U3F12·H2O (Cm): calculated and measured properties

Band gap. Calculations give 1.65 eV with r2SCAN+U and 3.23 eV with HSE06. Experiment gives 3.8 eV.

Volume. Calculations give 13.36 Å³/atom with r2SCAN+U. In the lab it is 13.32 Å³/atom (100 K, diffraction).